Computed values

Ba2ZrTiO6 [P4/mmm], +1.5% uniaxial strain along [001] by PET-OMat-S+D3(BJ) (machine-learned potential) => volume 14.0 Å3/atom
Lu2Pd2Sn [P4/mbm] by PBEsol => volume 20.3 Å3/atom
GeSi₂O₆ [C2, no. 5] by rigid-ion Morse (force field) => volume 13.7 Å3/atom
CuAu-ordered InGaP₂ by r²SCAN => volume 22.9 Å3/atom
Ti₄TaC₂N₃ [R3m, no. 160] by PBEsol => volume 9.8 Å3/atom
B1 cesium chloride by PBEsol => volume 41.1 Å3/atom [measured: volume = 43.24 Å³/atom (diffraction)]
InGa2AlS6 [R3] by MACE-MPA-0 (machine-learned potential) => volume 19.4 Å3/atom
cubic zirconium nitride, (001)-plane biaxial strain: +2.4% by r²SCAN => volume 12.5 Å3/atom [measured: unstrained ZrN (Fm-3m): volume = 11.99 Å³/atom (diffraction)]
Ti₂SO [Imm2, no. 44], +2% [100] uniaxial strain by MACE-MPA-0 (machine-learned potential) => volume 13.7 Å3/atom
double perovskite Cs2AgInBr6 [Fm-3m] by PBEsol => volume 32.6 Å3/atom
Mn₂NiAuSb₂ [R3m, no. 160], under 4 GPa pressure by PET-OMat-S (machine-learned potential) => volume 18.9 Å3/atom
HfTi2MoN4 [P3m1], at 1.5 GPa by PBE => volume 10.2 Å3/atom
Ni2Cu3 [C2/m], -1% uniaxial strain along [100] by r²SCAN => volume 10.9 Å3/atom
PtRuNi₂Si₄ [Pm, no. 6] by r²SCAN => volume 13.2 Å3/atom
AlB₃P₄ [Pmm2, no. 25] by rev-vdW-DF2 => volume 17.3 Å3/atom
HfTi₆C₇ [R-3m, no. 166] by MACE-MPA-0 (machine-learned potential) => volume 10.5 Å3/atom
Cd₂Hg₃ZnTe₆ [P3m1, no. 156], 10% unlike-species pairs, P3m1 ordering by r²SCAN => volume 34.3 Å3/atom
monoclinic niobium ditelluride, (001)-plane biaxial strain: +0.8% by PBE+D3(BJ) => volume 25.1 Å3/atom [measured: unstrained NbTe2 (C2/m): volume = 26.20 Å³/atom (diffraction)]
Sn2SSe3 [P3m1] by PBE+D3(BJ) => volume 23.7 Å3/atom
In2GaAlAs3P [Cm] by PBEsol => volume 24.6 Å3/atom
Nb₃Rh₃Co₂ [Pbam, no. 55] by PBE => volume 14.7 Å3/atom
ZrTi₃O₈ [P2, no. 3] by r²SCAN => volume 10.8 Å3/atom
NaSbO2 [R-3m], at 4.5 GPa by PET-OMat-S+D3(BJ) (machine-learned potential) => volume 13.4 Å3/atom
thallium iodide [Cmcm, no. 63] by LDA => volume 34.6 Å3/atom [measured: volume = 38.86 Å³/atom (diffraction)]